Simulation summary

When TaPt2Ag (P4/mmm) is calculated with PET-OMat-S (machine-learned potential), the wavenumber of the lowest-lying optical phonon at the Brillouin zone centre (negative if imaginary) is 84.15 1/cm.
We ran MACE-MPA-0 (machine-learned potential) on ordered Zr$_{0.75}$Ti$_{0.25}$O$_{2}$ (P$\bar{4}$3m, No. 215) and found that its wavenumber of the lowest-lying optical phonon at the Brillouin zone centre (negative if imaginary) is 112.5 1/cm.
When Y$_{2}$HfTi$_{3}$Ir$_{4}$ (C222, No. 21) (+0.8% uniaxial strain along [100]) is calculated with DFT-r2SCAN, the mean atomic volume is 19.9 Å^3/atom.
When Sr$_{2}$MgAl$_{3}$ (Cm, No. 8) is calculated with MACE-MPA-0 (machine-learned potential), the bulk modulus B is 38 GPa.
When Al$_{4}$CO$_{4}$ (aluminium tetraoxycarbide) (Cmc2$_{1}$, No. 36) (+0.75% uniaxial strain along [001]) is calculated with DFT-PBEsol, the wavenumber of the lowest-lying optical phonon at the Brillouin zone centre (negative if imaginary) is 150.8 1/cm.
When Cd$_{3}$Zn$_{3}$S$_{4}$Se$_{2}$ (P3m1, No. 156) is calculated with DFT-PBEsol, the E$_{f}$ is -0.67 eV/atom.
We ran HSE06+D3(BJ) on HfTi$_{2}$S$_{4}$Se$_{2}$ (P$\bar{3}$m1, No. 164) and found that its wavenumber of the lowest-lying optical phonon at the Brillouin zone centre (negative if imaginary) is 29.35 1/cm.
We ran BLYP on ordered Zr$_{0.5}$Ti$_{0.5}$Zn$_{2}$ (F$\bar{4}$3m, No. 216) and found that its density of states within about 0.2 eV of the Fermi energy is 0.726 states/eV per atom, its spin polarization near E$_{F}$ is -28.59 % and its largest local magnetic moment (spin contribution) is 1.197 Bohr magnetons.
When Pb3SnO6 (R-3) (at 6 GPa) is calculated with DFT-PBEsol, the calculated band gap is 1.04 eV.
We ran MACE-MPA-0 (machine-learned potential) on AlPSe$_{4}$ (I$\bar{4}$, No. 82) and found that its bulk modulus B is 18 GPa.
When TiV$_{2}$ (I4/mmm, No. 139) is calculated with DFT-PBEsol (remark: without LO-TO splitting), the maximum zone-center phonon frequency (no LO-TO splitting) is 268 1/cm.
We ran DFT-r2SCAN on Be$_{2}$CdZnSe$_{4}$ (P3m1, No. 156) and found that its E$_{f}$ is -0.78 eV/atom.
We ran DFT-PBEsol on HfTiV$_{4}$Mn$_{6}$ (I4/mmm, No. 139) and found that its bulk modulus B is 226 GPa.
We ran DFT-PBEsol on AgAlTe$_{2}$ (silver aluminium telluride) (I$\bar{4}$2d, No. 122) (+0.8% uniaxial strain along [110]) (remark: doubtful) and found that its relative permittivity ε$_{r}$ (electronic contribution, averaged over directions) is 9.115 and its long-wavelength index of refraction (isotropic average) is 3.019.
We ran DFT-PBEsol on Sn$_{2}$GeSiO$_{8}$ (Imm2, No. 44) and found that its E$_{f}$ is -1.91 eV/atom.
We ran DFT-r2SCAN on ScPd5Sb (P4/mmm) and found that its theoretical density is 9.674 g/cm^3, its mean nearest-neighbor separation is 2.699 Å, its a-axis lattice constant is 4.047 Å, its unit-cell parameter c is 7.324 Å and its mean bond length between the Sb site and its 8 nearest neighbours is 2.657 Å.
We ran MACE-MPA-0 (machine-learned potential) on TiRh$_{3}$In$_{2}$ (P4/mmm, No. 123) (remark: without LO-TO splitting) and found that its maximum zone-center phonon frequency (no LO-TO splitting) is 200 1/cm.
When Al2BP3 (I-4m2) (+6.75% shear strain between [110] and [001]) is calculated with DFT-r2SCAN, the strain energy E$_{s}$ is 19.38 meV per atom and the shear stress τ is 5.294 GPa.
When LaPdSb (F$\bar{4}$3m, No. 216) is calculated with DFT-r2SCAN, the electron effective mass m* is 0.49 m_e.
When MgSnF$_{6}$ (magnesium hexafluorostannate) (R$\bar{3}$, No. 148) is calculated with r2SCAN+D3(BJ), the static dielectric constant κ is 4.9.
When GaScIn$_{2}$N$_{4}$ (Cmmm, No. 65) is calculated with DFT-PBEsol, the wavenumber of the lowest-lying optical phonon at the Brillouin zone centre (negative if imaginary) is -34.59 1/cm.
We ran vdW-DF3-opt2 on B2 CoGa (Pm$\bar{3}$m, No. 221) and found that its mean atomic volume is 11.6 Å^3/atom. Experiment gives it a volume of 11.92 Å³/atom (diffraction).
When GdCuMnGe$_{2}$ (I$\bar{4}$m2, No. 119) (-3.6% biaxial strain in the (100) plane) is calculated with DFT-PBEsol, the mean atomic volume is 16.1 Å^3/atom.
We ran DFT-r2SCAN on Cd$_{3}$IrAu$_{2}$ (P4/mmm, No. 123) and found that its theoretical density is 14.24 g/cm^3, its mean nearest-neighbor separation is 2.862 Å, its a-axis lattice constant is 3.055 Å, its unit-cell parameter c is 11.54 Å and its average distance from the Cd site to its first coordination shell is 2.979 Å.
We ran r2SCAN-L on Ru$_{5}$Ni (P4/mmm, No. 123) and found that its calculated band gap is 0.00 eV.
We ran MS-B86bl on NaNO$_{2}$ (sodium nitrite) (Imm2, No. 44) and found that its mean atomic volume is 14.5 Å^3/atom. Measurements on NaNO2 (Imm2) find a volume of 13.92 Å³/atom (diffraction).
We ran CHGNet 0.3.0 (machine-learned potential) on NaLa2TaO6 (P21/c) (-2.4% biaxial strain in the (010) plane) and found that its strain energy E$_{s}$ is 6.883 meV per atom and its mean biaxial stress (tension positive) is -3.399 GPa.
We ran DFT-HSE06 on Zn$_{3}$Cd$_{3}$Se$_{2}$Te$_{4}$ (P3m1, No. 156) and found that its theoretical density is 5.527 g/cm^3, its mean nearest-neighbor separation is 2.656 Å, its a-axis lattice constant is 4.376 Å, its unit-cell parameter c is 21.78 Å and its mean bond length between the Zn site and its 4 nearest neighbours is 2.627 Å.
When WNb5C6 (P-6m2) is calculated with DFT-r2SCAN, the calculated band gap is 0.00 eV.
When Sc4S3O4 (Amm2) is calculated with DFT-HSE06, the calculated band gap is 2.58 eV.
We ran DFT-PBEsol on Zn3Al3Sb2AsSe3 (Cm) and found that its hole effective mass (harmonic mean over directions) is 0.198 m_e, its G$_{H}$ is 29.83 GPa, its polycrystalline Young's modulus (Hill) is 76.57 GPa, its frequency of the highest optical mode at Γ in the computed cell is 360.0 1/cm, its formation energy referenced to the R3m phases of ZnAlAsSe and ZnAlSbSe is 0.879 meV per atom and its Poisson's ratio (Hill) is 0.284.
When CaMgVI$_{6}$ (P312, No. 149) is calculated with rVV10, the largest local magnetic moment (spin contribution) is 2.728 Bohr magnetons.